formula & space group & functional & result & experimental value \\
\hline
tetragonal ordered CsSnI0.5Br2.5 & P4/mbm, #127 & r2SCAN+rVV10 & magnetic moment 0.0 μB/atom & - \\
Nb2InC MAX phase & - & DFT-r2SCAN & width of the photon-energy range with indefinite permittivity 0.00 eV; C*_ab 6; CIELAB lightness 74; redness (a*) 2; b* component in CIE L*a*b* color space -5; smallest eigenvalue of the plasma frequency tensor 3.18 eV & - \\
tetragonal Rb3TlCl4 & P4/mmm, #123 & r2SCAN+rVV10 & calculated band gap 4.2 eV & - \\
IrTe2 & C2/m & r2SCAN, from the optical spectrum & free-carrier plasma frequency ω_p 2.10 eV & IrTe2 (P-3m1): plasma energy = 4.84 eV (roughly, in the basal plane, at 300 K, by optical reflectance, on a single crystal) \\
orthorhombic K3Pd2As4 & Amm2, #38 & r2SCAN+rVV10 & calculated band gap 0.0 eV & - \\
trigonal BaZr2S3 & P-3m1, #164 & r2SCAN+rVV10 & E_form -1.9 eV per atom & - \\
tetragonal SrAu2GaSi & P4/nmm, #129 & DFT-r2SCAN & D_calc 9.09 g/cm³; energy above the lowest-energy combination of other phases 64 meV/atom; cohesive energy of the solid 3.75 eV per atom; N(E_F) 0.39 per eV per atom & - \\
tetragonal ThRhGe3 & I4mm, #107 & DFT-r2SCAN & E_form -0.7 eV per atom & - \\